Formula, Space group, Case, expt., Functional, Remark, Result
PbGe4SiN8, #82, -, -, RS-DDH, -, calculated electronic band gap 2.45 eV
In2Ga3P4Sb, #160, -4.5% uniaxial strain along [11-20], -, r2SCAN meta-GGA, -, average strain perpendicular to the loading direction 1.141 %
AgScSe2, P42/m, -, -, HSE06 hybrid DFT, -, formation energy from the elements -1.12 eV per atom
KLiCdS2, #12, -, -, GGA-PBEsol, -, lowest optical-branch frequency at the BZ center (negative for an imaginary mode) 43.68 cm⁻¹; average high-frequency dielectric constant 4.297; orientationally averaged refractive index in the long-wavelength limit 2.073
1T-NbS2, P-3m1, -1% uniaxial strain along [0001], -, rev-vdW-DF2, -, mean atomic volume 18.7 Å3/atom
PtSe5SF2, #1, -, -, HSE06 hybrid DFT, -, calculated electronic band gap 1.72 eV
ScIrCoSi, F-43m, -, -, WC, -, electronic density of states near the Fermi level (within about 0.2 eV) 0.324 states/eV per atom; avg. Fermi velocity vF 4.250 10⁵ m/s; degree of spin polarisation around EF 87.05 %; largest single-site spin moment (m_max) 0.964 μB
LaPd3B, #221, on the lattice of YbPd3B, -, HISS, -, electronic density of states near the Fermi level (within about 0.2 eV) 0.647 states/eV per atom
MgAg6Al, #123, -, -, GGA-PBEsol, -, electronic density of states near the Fermi level (within about 0.2 eV) 0.292 states/eV per atom
Ru4AuGa5, #123, -, -, AM05, -, electronic density of states near the Fermi level (within about 0.2 eV) 0.575 states/eV per atom
LiTaPt2, #123, -, -, GGA-PBEsol, -, formation energy from the elements -0.64 eV per atom
C5H8F4N2O, #15, -, -, r2SCAN meta-GGA, doubtful: it includes the strain energy of another functional's geometry, formation energy from the elements -0.26 eV per atom
huanzalaite (MgWO4), -, -1% uniaxial strain along [010], "unstrained MgWO4 (wolframite, P2/c): band gap 4.06 eV (direct, optical absorption)", HSE06 hybrid DFT, -, calculated electronic band gap 4.89 eV
Sn3Ge12Pb, #156, -, -, optPBE-vdW, -, mean atomic volume 27.6 Å3/atom
GeMo2C2Sn, #119, -, -, HSE06 hybrid DFT, -, mean atomic volume 16.6 Å3/atom
Mn4N, #221, +1.5% biaxial strain in the (110) plane, -, DFT-LDA, -, total energy per atom referenced to zero strain 7.868 meV per atom; average in-plane stress (σxx + σyy)/2 (tensile > 0) 8.393 GPa
ScLi4Sn, #216, -, -, revTPSS, -, electronic density of states near the Fermi level (within about 0.2 eV) 0.840 states/eV per atom
LaPt3Ge, #99, -, -, HSE06 hybrid DFT, -, mean atomic volume 19.3 Å3/atom
BaZrNi2Sb2, #160, -, -, DFT-LDA, -, mean atomic volume 22.1 Å3/atom
Mn2B2Al MAB phase, -, -, "ordered moment 0.71 μB (for Mn, 1.6 K, neutron powder diffraction)", r2SCAN-L, -, electronic density of states near the Fermi level (within about 0.2 eV) 0.410 states/eV per atom; degree of spin polarisation around EF 35.50 %; largest single-site spin moment (m_max) 0.454 μB
Nb2Co4AlGa, #123, P4/mmm order with 67% unlike pairs, -, GGA-PBEsol, -, mean atomic volume 12.7 Å3/atom
BAl2P2As, #156, -, -, r2SCAN meta-GGA, -, "calculated direct gap Eg,dir 1.237 eV"
ZrTiV3Co, #160, -, -, PET-OMat-S (machine-learned potential), -, lowest optical-branch frequency at the BZ center (negative for an imaginary mode) 106.2 cm⁻¹
A15 Nb3Al, Pm-3n, at 4.5 GPa, -, WC, -, mean atomic volume 16.8 Å3/atom